beta-FeP4: calculated and measured properties

Volume
- calculated, r2SCAN: 14.48 Å³/atom
- calculated, PBEsol: 14.19 Å³/atom
- calculated, PBE: 14.65 Å³/atom
- calculated, PET-OMat-S (machine-learned potential): 14.51 Å³/atom
- calculated, SevenNet-0 (machine-learned potential): 14.67 Å³/atom
- expt.: 14.55 Å³/atom (diffraction)